First-principles data

MACE-MPA-0 (machine-learned potential) predicts that monoclinic Si₆GeCSn₄ [Pm] (1 + 1 superlattice) (remark: doubtful: it relaxed to a cell whose proportions differ from the given one's by over 8%) has a G_VRH of 22.56 GPa, a VRH Young's modulus of 59.75 GPa, a Voigt-Reuss-Hill Poisson ratio ν_VRH of 0.324, a polycrystalline longitudinal sound velocity of 4.389 km/s, an isotropic aggregate V_S of 2.237 km/s and a Θ_D (elastic) of 264.9 K.
DFT-PBEsol predicts that tetragonal TiSnO₄ [I4̄m2] (1 + 1 superlattice) has an ε_∞ (isotropic average) of 5.333, a directionally averaged long-wavelength refractive index of 2.309 and a birefringence n_∥ − n_⊥ relative to the optic axis of -0.076.
PBE+D3(BJ) predicts that a two-dimensional (2D) nanosheet of SbNbC₂ (two layers, turned 180°, Sb over C) (remark: doubtful) has an IP of 5.7 eV.
revPBE gives Pb2CSn [P3m1] a N(E) within ~0.4 eV of E_F of 0.488 states/eV per atom.
DFT (LDA) predicts that tetragonal Li₂SrTaNbO₇ [I4mm] (1 + 1 superlattice) has a hole conductivity effective mass (directional harmonic mean) of 1.492 m_e.
PBE+D3(BJ) predicts that a sheet of Cd2AsI (two layers, parallel, I over As) has an interlayer binding energy of the bilayer of 0.196 J m⁻².
PET-OMat-S+D3(BJ) (machine-learned potential) predicts that a sheet of CdCl2 (two layers, turned 180°, Cl over Cl) has an interlayer binding energy of the bilayer of 0.117 J m⁻².
DFT (LDA) gives hexagonal ordered Mo₀.₅W₀.₅SeTe [P6̄m2] (1 + 1 superlattice) a hole conductivity effective mass (directional harmonic mean) of 0.589 m_e.
DFT (LDA) predicts that a two-dimensional (2D) nanosheet of Cr₂Se₂Te (two layers, turned 180°, Te over Se) has a largest local magnetic moment (spin contribution) of 3.137 Bohr magnetons and an interlayer binding energy of the bilayer of 0.193 J m⁻².
PBE+SOC gives a sheet of MoSeTe (two layers, turned 180°, Te over Se) (remark: doubtful) a CBM depth below vacuum of 4.7 eV.
DFT (LDA) predicts that Bi2ScAlO6 [R3m] (1 + 1 superlattice) has a calculated bandgap of 2.3 eV.
In the lab, GaBO3 (R-3c) shows a volume of 8.53 Å³/atom (100 K, diffraction). MACE-MPA-0 (machine-learned potential) gives calcite-type GaBO3 [R-3c] an average volume per atom of 9 Å³/atom.
LDA (VWN) predicts that a two-dimensional (2D) nanosheet of ordered In₀.₅Ga₀.₅Te (two layers, parallel, Te over a hollow) has a calculated minimum direct energy gap of 0.837 eV.
When CdGeAs2 (I-42d) is measured, the formation enthalpy is -64.8 kJ/mol. SCAN gives chalcopyrite CdGeAs₂ [I4̄2d] a formation energy per atom of -0.1 eV/atom.
RPBE predicts that hexagonal Ba₂AgAuBi₂ [P6̄m2] (1 + 1 superlattice) has a compression modulus of 34 GPa.
r2SCAN+rVV10 gives monoclinic ZrSnSe₂S₂ [Pm] (1 + 1 superlattice) (remark: doubtful: it includes the strain energy of another functional's geometry) a formation energy per atom of -1.1 eV/atom.
DFT-r2SCAN gives Mn2SbAs [P-6m2] (1 + 1 superlattice) a net spin moment of 1.6 μ_B/atom.
DFT (LDA) predicts that HfTiSe2Te2 [P3m1] has a calculated bandgap of 0.0 eV.
DFT-PBEsol predicts that trigonal In₄AlGaSb₆ [P3m1] (1 + 1 superlattice) (remark: doubtful: it includes the strain energy of another functional's geometry) has a formation energy per atom of -0.1 eV/atom.
DFT-PBE gives trigonal ordered CdSe₀.₅Te₀.₅ [P3m1] an average volume per atom of 33 Å³/atom.
DFT (LDA) gives trigonal WVSeSTe₂ [P3m1] (1 + 1 superlattice) a formation energy per atom of -0.5 eV/atom.
r2SCAN+D4 gives a sheet of InGaS2 (two layers, turned 180°, S over S) (remark: doubtful) an IP of 6.1 eV.
DFT-PBE gives tetragonal NbRu₂Al [P4/mmm] (remark: doubtful: the average over energy may be far from the value at the Fermi level itself, and can even change the other way) a N(E) within ~0.4 eV of E_F of 0.334 states/eV per atom.
DFT-PBEsol gives cubic Be₄CuCd [F4̄3m] (remark: doubtful) a N(E) within ~0.4 eV of E_F of 0.157 states/eV per atom.
Measurements on Cu3Sn (ε) find a formation enthalpy of -30 kJ/mol. DFT-r2SCAN predicts that hexagonal Cu₃Sn [P6₃/mmc] (remark: doubtful: it includes the strain energy of another functional's geometry) has a formation energy per atom of 0.0 eV/atom.
DFT-PBE gives BaCaAl4Pb2Si2 [P3m1] (1 + 1 superlattice) a crystal density of 4.782 g cm⁻³, a mean NN distance of 2.731 Å, a lattice constant a of 4.397 Å, a unit-cell parameter c of 15.68 Å, an avg. distance from Ca to its 9 NNs of 3.287 Å and an avg. distance from Ba to its 9 NNs of 3.551 Å.
DFT-PBE gives tetragonal LaGeSn [I4̄m2] a formation energy per atom of -0.6 eV/atom.
In experiments on LiTaO3 (R3c), the volume is 10.57 Å³/atom (293 K, diffraction). vdW-DF-C09 gives ferroelectric LiTaO₃ [R3c] an average volume per atom of 11 Å³/atom.
RPBE+D3 gives a sheet of BiSbSTe2 (remark: doubtful) a CBM depth below vacuum of 4.3 eV.
DFT-PBEsol gives monoclinic ordered Ga₀.₅Al₀.₂₅In₀.₂₅As₀.₅Sb₀.₅ [Pm] (3 + 3 superlattice) a crystal density of 5.203 g cm⁻³, a mean NN distance of 2.521 Å, a lattice constant a of 7.325 Å, a unit-cell edge length b of 4.250 Å, a unit-cell parameter c of 20.75 Å and a cell angle beta (conventional cell) of 90.11 deg.
In the lab, Rh (Fm-3m) shows a band gap of 0 eV (a metal, no gap). DFT (LDA) gives cubic Rh [Fm3̄m] a calculated bandgap of 0.0 eV.
In the lab, PbTe0.5Se0.5 (alloy, Fm-3m) shows a band gap of 0.3 eV (300 K, optical gap). revPBE predicts that tetragonal ordered PbTe₀.₅Se₀.₅ [P4/nmm] has a calculated bandgap of 0.5 eV.